Computed values

N12 gives LiNbOsSn (No. 216) a cell volume per atom of 15.4 A^3/atom.
MACE-MPA-0 (machine-learned potential) predicts that Sc3VN4 (Cmmm) has a cell volume per atom of 10.6 A^3/atom.
r2SCAN meta-GGA predicts that CsSrInCl₆ (No. 149) has a cell volume per atom of 37.3 A^3/atom.
SevenNet-0 (machine-learned potential) predicts that CaScCu2Pb2 (P-3m1) has a cell volume per atom of 22.8 A^3/atom.
GGA-PBEsol predicts that Nb₂Mo₂VCr₃C₄ (No. 107) has a cell volume per atom of 11.1 A^3/atom.
PET-OMAD-S (machine-learned potential) predicts that In₃AlP₂As₂ (No. 38) (+1.5% uniaxial strain along [001]) has a cell volume per atom of 25.5 A^3/atom.
r²SCAN+rVV10 gives CoPtF₆ (No. 148) (at 3 GPa) a cell volume per atom of 11.3 A^3/atom. Measurements on CoPtF6 (R-3) at ambient pressure find a volume of 12.46 Å³/atom (diffraction).
GGA-PBEsol gives NaLiAg₂HfS₄ (No. 111) (-1% biaxial strain in the (001) plane) a cell volume per atom of 23.7 A^3/atom.